Calculations on defect chalcopyrite Al2HgS4 with DFT-r2SCAN yield a ρ_calc of 3.99 g/cc, an energy relative to the most stable decomposition products of -32 meV atom⁻¹ and an E_coh of 3.77 eV per atom. Measurements on Al2HgS4 (I-4) find a density of 4.08 g/cm³ (defect chalcopyrite, 298 K).
Calculations on Mg2Si (space group Cmmm) with DFT-PBE yield an average volume per atom of 19 A^3/atom. In the lab, Mg2Si (Fm-3m) shows a volume of 21.22 Å³/atom (diffraction).
With DFT-r2SCAN, we obtain for AlRhU (space group P-62m) a ρ_calc of 10.77 g/cc, an E_coh of 5.53 eV per atom and a DOS at the Fermi level of 0.77 per eV per atom.
Calculations on IrLaSi3 (space group I4mm) with DFT-r2SCAN yield a ρ_calc of 7.60 g/cc, an energy relative to the most stable decomposition products of -60 meV atom⁻¹, an E_coh of 5.91 eV per atom and a DOS at the Fermi level of 0.31 per eV per atom.
With DFT-HSE06, we obtain for Ca2KTl (space group Fm-3m) a calculated Eg (direct) of 0.73 eV.
Calculations on CaAuGa3 (space group I4mm) with DFT-r2SCAN yield an E_f of -0.6 eV per atom.
Calculations on Mn3Pd2F10 (space group Pbcn) with r²SCAN+U yield an average volume per atom of 13 A^3/atom.
Calculations on LiOSc (space group P4/nmm) with vdW-DF3-opt2 yield a ρ_calc of 2.94 g/cc and a DOS at the Fermi level of 0.427 per eV per atom.
With DFT-r2SCAN, we obtain for Mn3O8Si (space group Cmmm) a shear modulus G of 146 GPa and a modulus of elasticity of 371 GPa.
Calculations on C2GeSiV4 (space group P-6m2) with DFT-r2SCAN yield a ρ_calc of 5.95 g/cc, an E_coh of 5.87 eV per atom and a DOS at the Fermi level of 0.57 per eV per atom.
Calculations on BIBO (B3BiO6) with DD-r²SCANH with spin-orbit coupling yield a calculated bandgap of 6.3 eV. Experiment gives it a band gap of 4.55 eV (single crystal).
Calculations on F8FeLiMn2 (space group P-1) (start: r²SCAN) with DFT (r²SCAN) yield an Eg (r2SCAN starting point of G0W0) of 0.58 eV.